Simulation summary

| formula | symmetry | theory | result | experiment |
|---|---|---|---|---|
| Na3PO2S2 | Cmc21 | HSE06 | calculated smallest valence-to-conduction band separation at the same k-point 4.47 eV | - |
| poyarkovite (Hg3OCl) | - | HSE06 | calculated smallest valence-to-conduction band separation at the same k-point 2.06 eV | - |
| Cu2InGaO4 | R-3m | HSE06 | calculated smallest valence-to-conduction band separation at the same k-point 3.02 eV; ρ_calc 6.32 g/cm^3; E_hull (compound itself excluded from the hull) 53 meV per atom | - |
| YCuZnP2 | P3m1 | HSE06 | calculated smallest valence-to-conduction band separation at the same k-point 1.40 eV | - |
| P1 S4 Sc1 | P-1, no. 2 | HSE06 | calculated smallest valence-to-conduction band separation at the same k-point 2.89 eV | - |
| Ca3Mg3Ge2S8 | R3m | HSE06 | calculated smallest valence-to-conduction band separation at the same k-point 1.23 eV; ρ_calc 3.01 g/cm^3; E_hull (compound itself excluded from the hull) 67 meV per atom | - |
| pyrochlore Hg2Nb2O7 | - | HSE06 | calculated smallest valence-to-conduction band separation at the same k-point 2.63 eV; calculated SOC-corrected band gap 1.97 eV | band gap 1.8 eV (n-type electrode) |
| Br1 F1 Sn1 | P4/nmm, no. 129 | HSE06+D3 | calculated smallest valence-to-conduction band separation at the same k-point 2.87 eV; ρ_calc 5.78 g/cm^3; E_hull (compound itself excluded from the hull) 28 meV per atom | - |
| rhombohedral double perovskite Ba2BiTaO6 | - | HSE06 | calculated smallest valence-to-conduction band separation at the same k-point 3.64 eV | Ba2BiTaO6 (R-3): band gap 3.2 eV (film, 40 nm, optical absorption) |
| InGaO3 (indium gallium oxide) | R3c, no. 161 | HSE06 | calculated smallest valence-to-conduction band separation at the same k-point 3.50 eV | InGaO3 (β-Ga2O3 type, C2/m): band gap 3.3 eV (approximate) |
| Br1 O6 P4 Rb1 | P6/mmm, no. 191 | HSE06 | calculated smallest valence-to-conduction band separation at the same k-point 4.21 eV | - |
| Cs1 O3 Rb1 Se1 | P-3m1, no. 164 | HSE06 | calculated smallest valence-to-conduction band separation at the same k-point 5.75 eV; calculated SOC-corrected band gap 5.56 eV | - |
| KY2CuS4 (potassium yttrium copper sulfide) | Cmcm, no. 63 | HSE06 | calculated smallest valence-to-conduction band separation at the same k-point 2.08 eV | - |
| BaBiCuS3 | P21/m | HSE06 | calculated smallest valence-to-conduction band separation at the same k-point 1.85 eV | - |
| Cd6Ga7Nb3O24 (cadmium gallium niobium oxide) | R-3c, no. 167 | HSE06 | calculated smallest valence-to-conduction band separation at the same k-point 3.56 eV | - |
| As4 Br1 K1 O6 | P6/mmm, no. 191 | HSE06 | calculated smallest valence-to-conduction band separation at the same k-point 4.51 eV | - |